{"compound": "C4H6N2S3", "space_group": "P21/c", "method": "rVV10", "remark": "doubtful", "m_h* (harmonic average over directions) [mₑ]": 4.308}
{"compound": "FeMnS3", "space_group": "P21/m", "method": "DFT (r2SCAN)", "electronic density of states near the Fermi level (within about 0.2 eV) [states/eV per atom]": 0.510, "near-E_F spin polarization [%]": -40.00, "largest single-site spin moment (m_max) [μB]": 2.849}
{"compound": "Cd2SnS2Se", "space_group": "I4mm, No. 107", "method": "DFT (LDA)", "electronic density of states near the Fermi level (within about 0.2 eV) [states/eV per atom]": 0.173}
{"compound": "Co2Si3", "space_group": "P-3m1, No. 164", "method": "DFT (r2SCAN)", "volume [A^3/atom]": 11.6}
{"compound": "GaIn3PdSr", "space_group": "Cm, No. 8", "method": "DFT (r2SCAN)", "lattice constant a [Å]": 16.95, "unit cell dimension b [Å]": 4.545, "lattice parameter c [Å]": 7.306, "ρ [g/cm3]": 7.179, "nearest-neighbor distance averaged over all atoms [Å]": 2.817, "lattice angle β of the conventional cell [°]": 90.51}
{"compound": "S", "space_group": "P-1, No. 2", "system": "under an applied pressure of 1.5 GPa", "method": "PET-OMat-S+D3(BJ) (machine-learned potential)", "volume [A^3/atom]": 23.1, "experiment": "S (Fddd) at ambient pressure: volume 25.76 Å³/atom (298 K, diffraction)"}
{"compound": "Ag2CoLa4", "space_group": "C2/m, No. 12", "method": "WC", "electronic density of states near the Fermi level (within about 0.2 eV) [states/eV per atom]": 0.906}
{"compound": "BaLuP2O8", "space_group": "P-3m1", "system": "at 4 GPa", "method": "r2SCAN+SOC", "volume [A^3/atom]": 14.8}
{"compound": "In4CsI5", "space_group": "R-3m, No. 166", "method": "PBEsol0", "remark": "without LO-TO splitting", "highest phonon wavenumber at q = 0 (without LO–TO splitting) [cm⁻¹]": 96}
{"compound": "BaGa4O7", "space_group": "Pmn21", "method": "DFT (r2SCAN)", "calculated E_g^dir [eV]": 3.401}
{"compound": "ZnCd4S5", "space_group": "I-4m2, No. 119", "system": "-0.8% (001) biaxial strain", "method": "DFT (PBEsol)", "remark": "doubtful", "Im(ñ) at 589 nm": 0.259}
{"compound": "PbFe7", "space_group": "I4/mmm, No. 139", "method": "hybrid DFT (HSE06)", "electronic density of states near the Fermi level (within about 0.2 eV) [states/eV per atom]": 0.466, "near-E_F spin polarization [%]": -50.01, "largest single-site spin moment (m_max) [μB]": 3.082}
{"compound": "NiAuF6", "space_group": "P3, No. 143", "method": "MS0", "electronic density of states near the Fermi level (within about 0.4 eV) [states/eV per atom]": 0.305, "near-E_F spin polarization [%]": -7.31, "largest single-site spin moment (m_max) [μB]": 1.560}
{"compound": "Y2TeS", "space_group": "P63/mmc, No. 194", "method": "DFT (LDA)", "C33 [GPa]": 151.3, "C44 [GPa]": 81.08, "polycrystalline Poisson's ratio ν (Hill average)": 0.268, "longitudinal acoustic velocity (polycrystalline average) [km/s]": 5.129, "polycrystalline transverse sound velocity [km/s]": 2.888, "Debye temperature from elastic wave velocities [K]": 335.2}
{"compound": "Ge3Si6C5", "space_group": "R3m, No. 160", "system": "under an applied pressure of 3 GPa", "method": "rev-vdW-DF2", "electronic density of states near the Fermi level (within about 0.4 eV) [states/eV per atom]": 0.258}
{"compound": "PtNbTiSi3", "space_group": "Amm2, No. 38", "method": "vdW-DF3-opt1", "remark": "doubtful: it includes the strain energy of another functional's geometry", "heat of formation [eV per atom]": -0.51}
{"compound": "CoTi", "space_group": "Pm-3m, No. 221", "system": "uniaxial [111] strain of -2.4%", "method": "DFT (r2SCAN)", "electronic density of states near the Fermi level (within about 0.2 eV) [states/eV per atom]": 0.591, "mean Fermi velocity ⟨v_F⟩ [10⁵ m/s]": 4.331, "near-E_F spin polarization [%]": 68.58}
{"compound": "Pt6CoCr", "space_group": "P4mm, No. 99", "system": "(001)-plane biaxial strain: +2%, cell clamped out of plane", "method": "hybrid DFT (HSE06)", "calculated band-gap energy [eV]": 0.00}
{"compound": "Ga2Pt3Mg3", "space_group": "Immm, No. 71", "method": "PET-OMat-S (machine-learned potential)", "volume [A^3/atom]": 16.1}
{"compound": "AsS", "space_group": "P63/mmc, No. 194", "method": "PBEsol+D3(BJ)", "remark": "doubtful: it includes the strain energy of another functional's geometry", "energy difference ΔE with respect to the C2/c phase [meV per atom]": 138.0}
{"compound": "AuAlB4", "space_group": "P6/mmm, No. 191", "method": "DFT (PBEsol)", "remark": "doubtful: the cell is unstable against strain in DFT", "C11 [GPa]": 467.4, "C12 [GPa]": 131.4, "C13 [GPa]": 75.32, "C33 [GPa]": 300.1, "C44 [GPa]": -1243}
{"compound": "Al5Ag9Si", "space_group": "R3, No. 146", "method": "hybrid DFT (HSE06)", "heat of formation [eV per atom]": 0.04}
{"compound": "TaNbO5", "space_group": "P4/nmm", "method": "MS-B86bl", "heat of formation [eV per atom]": -2.61}
{"compound": "Cr3Si-type PtNb3", "method": "HSE12s", "calculated band-gap energy [eV]": 0.00, "experiment": "band gap 0 eV (A15, a metal, no gap)"}
{"compound": "Pb4HgO5", "space_group": "I4/m", "method": "DFT (PBEsol)", "heat of formation [eV per atom]": -0.86}
{"compound": "Ba2HfSTe2Se", "space_group": "Immm", "system": "-0.8% biaxial strain in the (010) plane", "method": "hybrid DFT (HSE06)", "calculated E_g^dir [eV]": 0.812, "energy relative to the unstrained structure [meV per atom]": 1.771, "average of the two in-plane principal stresses (tension taken as positive) [GPa]": -0.863}
{"compound": "CoFePI", "system": "sheet, biaxial strain ε_∥ = +2%", "method": "optB88-vdW", "electronic density of states near the Fermi level (within about 0.2 eV) [states/eV per atom]": 0.815}
{"compound": "MgCsP", "space_group": "P4/nmm, No. 129", "method": "DFT (PBEsol)", "C33 [GPa]": 23.07, "C44 [GPa]": 15.38, "polycrystalline Poisson's ratio ν (Hill average)": 0.180, "longitudinal acoustic velocity (polycrystalline average) [km/s]": 3.587, "polycrystalline transverse sound velocity [km/s]": 2.241, "Debye temperature from elastic wave velocities [K]": 241.5}
{"compound": "TiZrO4", "space_group": "I41md, No. 109", "system": "under an applied pressure of 9 GPa", "method": "DFT (PBEsol)", "ε(0)": 96.7, "experiment": "TiZrO4 (Pbcn) at ambient pressure: static permittivity 42"}
{"compound": "HgCdSeTe", "space_group": "P-4m2", "method": "Stillinger-Weber (force field)", "C44 [GPa]": 23.69, "polycrystalline Poisson's ratio ν (Hill average)": 0.314, "longitudinal acoustic velocity (polycrystalline average) [km/s]": 3.238, "polycrystalline transverse sound velocity [km/s]": 1.685, "Debye temperature from elastic wave velocities [K]": 179.1}
{"compound": "CoIr3", "space_group": "Pm-3m", "system": "+1.2% biaxial strain in the (001) plane", "method": "DFT (r2SCAN)", "electronic density of states near the Fermi level (within about 0.2 eV) [states/eV per atom]": 1.411, "mean Fermi velocity ⟨v_F⟩ [10⁵ m/s]": 4.021, "energy relative to the unstrained structure [meV per atom]": 6.907, "average of the two in-plane principal stresses (tension taken as positive) [GPa]": 6.753}
{"compound": "Mo3V", "space_group": "Fm-3m, No. 225", "system": "under an applied pressure of 5 GPa", "method": "DFT (PBEsol)", "volume [A^3/atom]": 14.4}